First-principles data

According to DFT (LDA), the (0 1 0) surface plane of CrAgSrTe3 [P2_1/m] (6.3-Å-thick slab) has a largest spin moment on one atom of 3.411 μB.
According to SOGGA, the (1 1 0) surface plane of CdKRbO2 [I4mm] (11.3-Å-thick slab) (remark: doubtful: it includes the strain energy of another functional's geometry) has a surface energy of 0.17 J/m².
At the DFT-r2SCAN level, a neutral H interstitial in K2NbCl6 [P-3m1] (27-atom cell, from the pure elements) (remark: doubtful: it includes the strain energy of another functional's geometry) shows a formation energy of 0.47 eV.
At the r2SCAN+SOC level, the (11-20) surface plane of PdPt [P-6m2] (6.8-Å-thick slab) (remark: doubtful) shows a density of states within about 0.2 eV of the Fermi level of 1.696 states/eV per atom.
According to HISS, AmI2 [P2_1/c] has a magnetic moment of 2.33 μB per atom.
At the DFT-r2SCAN level, PtZrSi2 [Cmcm] shows a density of states within about 0.2 eV of the Fermi level of 0.173 states/eV per atom.
According to DFT-PBEsol, IrCs4S3O [P1] (remark: not the ground state) has a largest spin moment on one atom of 1.022 μB and an energy of mixing from Cs4IrO4 and Cs4IrS4 in the C2/m structure of 18.51 meV/atom.
According to DFT-PBEsol, Mo6C2AsP [Amm2] has a density of states within about 0.4 eV of the Fermi level of 0.703 states/eV per atom and a highest zone-centre vibration of the computed cell of 727.1 cm⁻¹.
At the HISS level, the (0 1 0) surface plane of CuV3 [Cmmm] (3.9-Å-thick slab) shows a density of states within about 0.2 eV of the Fermi level of 0.610 states/eV per atom.
At the DFT-r2SCAN level, SnSi5C2 [Pmm2] shows a formation energy of 0.56 eV per atom.
At the DFT-HSE06 level, Hg4CdSSe4 [I-4m2] shows a computed smallest direct gap of 0.207 eV.
According to HSE06+BSE, an atomically thin sheet of PtSnHfS6 [P312] (number of layers: 1) has a binding energy of the lowest direct exciton of 0.848 eV and an energy of the lowest bright exciton of 1.783 eV.
According to HSE06+D3(BJ), an antimony dopant on a sulfur site (site 3 of 4) in Sn3TiS8 [P-3m1] (1/24 substitution) (remark: doubtful) has a net spin moment of the cell of 0.000 μB and a largest spin moment on one atom of 0.000 μB.
At the DFT-PBEsol level, Cl substituting for O in CdO [I4/mcm] (1 in 16) shows a substitution energy of 0.96 eV.
According to HSE12s, YSrO [P-1] has a density of states within about 0.4 eV of the Fermi level of 0.604 states/eV per atom.
According to MS1, the (1 0 0) surface plane of orthorhombic IrV (11.5-Å-thick slab) has a work function of 4.63 eV.
At the r2SCAN+rVV10 level, the (10-10) surface plane of In4Cu5Ni3 [P-3m1] (7.4-Å-thick slab) shows a density of states within about 0.2 eV of the Fermi level of 0.535 states/eV per atom.
According to LDA (VWN), In2ZnS4 [P6_3mc] has a computed band gap of 0.18 eV. Measurements on it find a band gap of 2.4 eV (hexagonal, powder, UV-vis diffuse reflectance).
According to DFT-HSE06, TaAl [P63/mmc] has a computed band gap of 0.00 eV. Measurements on TaAl (phase not stated) find a band gap of 0 eV (metallic, no gap).
At the DFT (LDA) level, Sn5Si3C4Ge4 [Cm] (remark: doubtful: it includes the strain energy of another functional's geometry) shows an energy of mixing from Si2CGe and Sn2CGe in the Pmc21 structure of -37.21 meV/atom.
At the r2SCAN+rVV10 level, NiBr2 [P2_1/c] shows a lattice constant a of 5.693 Å, a lattice constant b of 3.997 Å, a lattice constant c of 6.265 Å, a density of 5.136 g/cm³, a mean distance to the nearest neighbour of 2.336 Å and a mean distance from Br to its 2 nearest neighbours of 2.338 Å. Experimentally, NiBr2 (phase not stated) has a density of 5.042 g/cm³ (second of two forms, not specified which, pycnometry).
At the MACE-MPA-0 (machine-learned potential) level, the (1 1 0) surface plane of Mn2As2O7 [C2/m] (15.7-Å-thick slab) (remark: not the ground state) shows a surface energy of 0.42 J/m².
At the DFT-PBEsol level, RhMoTaTi [F-43m] shows a density of states within about 0.4 eV of the Fermi level of 0.548 states/eV per atom.
According to vdW-DF3-opt1, the (11-20) surface plane of MgB [R-3m] (9.4-Å-thick slab) (remark: doubtful: it includes the strain energy of another functional's geometry) has a surface energy of 1.69 J/m².
At the DFT-r2SCAN level, the (0 0 1) surface plane of IrLi2Na2O4 [C2/m] (6.0-Å-thick slab) shows a largest spin moment on one atom of 0.539 μB.
According to DFT-HSE06, GaBiSe3 [P2_1/m] has a lattice constant a of 7.828 Å, a lattice constant b of 3.922 Å, a lattice constant c of 10.23 Å, a density of 5.452 g/cm³, a mean distance to the nearest neighbour of 2.552 Å and a β of the conventional cell of 91.02 °.
At the DFT-PBEsol level, the (1 0 0) surface plane of Cu5Mg [C2/m] (15.5-Å-thick slab) shows a work function of 4.49 eV.
At the DFT (LDA) level, a neutral vacant indium site (site 4 of 4) in Ga4In4S3Se5 [P3m1] (48-atom supercell, referenced to the pure elements) (remark: doubtful: it includes the strain energy of another functional's geometry) shows a formation energy of 2.95 eV.
According to DFT (LDA), an indium dopant on a scandium site in CoScBN [P4/nmm] (1/8 substitution) has a density of states within about 0.4 eV of the Fermi level of 0.323 states/eV per atom.
According to DFT-r2SCAN, a neutral vacant aluminum site in AlPt2Mg [I4/mmm] (32-atom supercell, referenced to the pure elements) has a formation energy of 1.83 eV.
According to DFT-HSE06, the neutral barium self-interstitial in SnBa5S6 [C2/m] (36-atom supercell, referenced to the pure elements) has a formation energy of -0.35 eV.
According to DFT (LDA), Sc2GeSe [R-3m] (remark: doubtful: it includes the strain energy of another functional's geometry) has a formation energy of -1.34 eV per atom.